First-principles data

Task: estimate the GGA-PBEsol result for Co3Ga [Cmcm].
Answer: V/N 11.0 Å³ per atom

Task: estimate the BEEF-vdW result for tetragonal AgPt₂Cr [P4/mmm, #123].
Answer: V/N 15.7 Å³ per atom

Q: What does revTPSS give for trigonal CuPd₂Pt₃ [P3̄m1, #164]?
A: The V/N is 14.3 Å³ per atom.

Task: estimate the PET-OMat-S (machine-learned potential) result for La4SnPbO10 [P2/m] (+1.5% uniaxial strain along [010]).
Answer: V/N 14.2 Å³ per atom

Q: What does PET-MAD-S 1.6 (machine-learned potential) give for orthorhombic CoCr [Pnma, #62] (under 20 GPa)?
A: The V/N is 9.8 Å³ per atom.

Task: estimate the MACE-MPA-0 (machine-learned potential) result for Pb2SnCd2Te5 [R3m].
Answer: V/N 32.2 Å³ per atom

Q: What does HSE12 give for tetragonal P₂O₂Te [I4/mmm, #139]?
A: The V/N is 13.7 Å³ per atom.

Task: estimate the r²SCAN result for orthorhombic CuPt [Pmmn, #59].
Answer: V/N 13.8 Å³ per atom

Q: What does TPSS give for tetragonal AgCaTe₂ [P4/mmm, #123]?
A: The V/N is 29.0 Å³ per atom.

Task: estimate the r2SCAN+D3(BJ) result for Bi3S4 [R-3m].
Answer: V/N 26.2 Å³ per atom

Q: What does r2SCAN+D3(BJ) give for triclinic C₁₀H₁₀Cl₂CdN₆O₂ [P1̄, #2] (-1.2% (001) biaxial strain)?
A: The V/N is 10.4 Å³ per atom.

Task: estimate the MACE-MPA-0 (machine-learned potential) result for monoclinic Ga₂InNAsP [Pm, #6] (Pm ordered phase, 67% dissimilar pairs).
Answer: V/N 20.0 Å³ per atom

Q: What does GGA-PBEsol give for tetragonal Al₅Ni₄Ti [P4/mmm, #123] (-1% (001) biaxial strain)?
A: The V/N is 12.4 Å³ per atom.

Task: estimate the PET-OMAD-S (machine-learned potential) result for orthorhombic Al₂STe₂ [Imm2, #44].
Answer: V/N 28.2 Å³ per atom

Q: What does PBEsol+D3(BJ) give for orthorhombic Cu₃ClI₂ [Imm2, #44]?
A: The V/N is 23.4 Å³ per atom.

Q: What does r2SCAN+D3(BJ) give for triclinic PdZr₂S₆ [P1̄, #2]?
A: The V/N is 20.5 Å³ per atom.

Q: What does GGA-PBEsol give for tetragonal GeS₂ [I4̄2d, #122]?
A: The V/N is 23.4 Å³ per atom.
In the lab, it shows a volume of 22.88 Å³/atom (diffraction).

Task: estimate the GGA-PBEsol result for Nb2SC MAX phase [P63/mmc].
Answer: V/N 13.4 Å³ per atom

Q: What does PBEsol+SOC give for tetragonal LaCaSe₂ [P4/mmm, #123]?
A: The V/N is 26.4 Å³ per atom.

Task: estimate the GGA-PBEsol result for VMoP2 [P3m1].
Answer: V/N 13.5 Å³ per atom

Q: What does PET-MAD-S 1.6 (machine-learned potential) give for tetragonal HfCuN₂ [I4₁/amd, #141]?
A: The V/N is 11.2 Å³ per atom.

Q: What does vdW-DF-cx give for trigonal GaIn₅N₅As [P3m1, #156]?
A: The V/N is 17.1 Å³ per atom.

Task: estimate the SOGGA result for Ni3S [C2/m] (at 10 GPa).
Answer: V/N 10.8 Å³ per atom

Task: estimate the MACE-MPA-0 (machine-learned potential) result for GaTa₂C MAX phase [P6₃/mmc, #194].
Answer: V/N 14.4 Å³ per atom